First-principles data

## rocksalt AgF [Fm3̄m]
QSGW with the vertex results
band gap by QSGW with the vertex: 3.06 eV
least direct gap by QSGW with the vertex: 4.67 eV
experiment: band gap = 2.8 eV (4.8 K), smallest direct gap = 4.63 eV (single crystal, direct transition at zone centre)

## Cl on Ge(111) at +1.2% strain
VASP (PBE) results
remark: counted from the hydrogen-terminated face
added surface stress: -0.680 N/m